Simulation summary

At the r2SCAN+SOC level, CaC2N2Se2 in C2/c shows a formation energy from the elements of -0.40 eV/atom. Experiment gives CuBiS2 (Pnma) at ambient pressure a volume of 21.81 Å³/atom (diffraction). At the PET-MAD-S 1.6 (machine-learned potential) level, emplectite (CuBiS2) (pressurized to 4.5 GPa) shows an average volume per atom of 20.5 A^3/atom. At the vdW-DF3-opt2 level, BiTeF in P3m1 shows a hole effective mass mh* harmonically averaged over directions of 0.438 m_e, a Voigt–Reuss–Hill shear modulus of 15.54 GPa, an isotropic Young's modulus in the Voigt–Reuss–Hill (VRH) scheme of 40.38 GPa, a second-order elastic constant C11 of 93.43 GPa and a second-order elastic constant C12 of 37.34 GPa. In experiments on unstrained CdS (P63mc), the band gap is 2.4 eV (bulk). At the PBEsol0 level, wurtzite cadmium sulfide (-0.5% strain applied along the [1-100] axis) shows a calculated VBM–CBM gap of 2.46 eV. At the r2SCAN level, K2Li4BiSb in Pmm2 shows a calculated minimum direct band gap of 1.030 eV. According to PBEsol, Sr2PbSnO6 in P2_1/c has an average volume per atom of 14.0 A^3/atom. According to PBEsol, Sc2Pb in P63/mmc has a unit cell dimension a of 5.052 Å, a unit-cell parameter c of 6.155 Å, a crystal density of 7.253 g/cm3, a mean NN distance of 2.970 Å and an average nearest-neighbor distance around Sc (CN = 11) of 3.206 Å. According to r2SCAN, In2HfN3 in P-3m1 has a calculated VBM–CBM gap of 0.00 eV. According to r2SCAN, MgAlIn2 in I-4m2 has a formation energy from the elements of 0.03 eV/atom. According to PET-OMAD-S (machine-learned potential), Ga5PSb4 in R3m has an average volume per atom of 26.7 A^3/atom. In the lab, unstrained LaTaO4 (monoclinic P21/c) shows a static permittivity of 21.2 (ceramic, 300 K, infrared reflectivity fit). According to PBEsol, orthorhombic lanthanum tantalate (-3.6% biaxial strain in (010), no Poisson relaxation) has an εs of 33.2. At the PBEsol level, PdCd2Au in Fmmm (remark: doubtful: the cell and its end members may not have kept one structure) shows a ΔE_mix vs. I4/mmm PdAu3 and I4/mmm PdCd3 of -113.8 meV atom⁻¹. According to HSE06, PdAl in Pm-3m (cell parameters taken from PdCu) has a DOS near EF (about ±0.2 eV) of 0.231 states/eV per atom and a mean carrier speed at the Fermi energy of 13.82 10⁵ m/s. According to PET-OMAD-S (machine-learned potential), ScGaAl2N4 in Cm has a Voigt–Reuss–Hill shear modulus of 77.10 GPa, an isotropic Young's modulus in the Voigt–Reuss–Hill (VRH) scheme of 201.6 GPa, a Hill-averaged Poisson ratio of 0.307, a polycrystalline longitudinal sound velocity of 8.304 km s⁻¹, a transverse elastic wave velocity in the polycrystal of 4.379 km s⁻¹ and an elastic Debye temperature θD of 643.9 K. According to MACE-MPA-0 (machine-learned potential), Zn3STe2 in C222 has a B0 of 56 GPa. According to PBEsol, Na2GeBr2Cl2 in Cmmm (+2% strain applied along the [010] axis) has a softest optical mode frequency at q = 0 (negative if unstable) of 40.69 cm^-1, a mean high-frequency relative permittivity of 3.642 and a directionally averaged long-wavelength refractive index of 1.909. According to M11, SrO3 in Aea2 (+3% shear strain between [100] and [010]) has a calculated minimum direct band gap of 10.20 eV. According to PBEsol, W3NbC4 in Amm2 (remark: without LO-TO splitting) has a top zone-centre optical mode of 716 cm^-1. According to r2SCAN, RbIn2BiI6 in R3 has an average volume per atom of 49.0 A^3/atom. According to HSE06, LuNbAl4 in F-43m (remark: without LO-TO splitting) has a top zone-centre optical mode of 490 cm^-1. At the HSEsol level, Zr2C (dizirconium carbide) in P-3m1 (cell parameters taken from Ta2C) shows a DOS near EF (about ±0.2 eV) of 0.427 states/eV per atom and a mean carrier speed at the Fermi energy of 4.128 10⁵ m/s. According to HISS, 2H-niobium diselenide in P6_3/mmc has a DOS near EF (about ±0.2 eV) of 0.747 states/eV per atom. According to LDA, Ca2Ni in I4/mcm has a formation energy from the elements of -0.05 eV/atom. According to PBEsol, NbNi in P21/m has a crystal density of 9.099 g/cm3, a mean NN distance of 2.556 Å, a unit cell dimension a of 2.695 Å, a unit-cell parameter b of 4.335 Å, a unit-cell parameter c of 4.753 Å and a ∠(a, c) of the conventional cell of 94.60 degrees.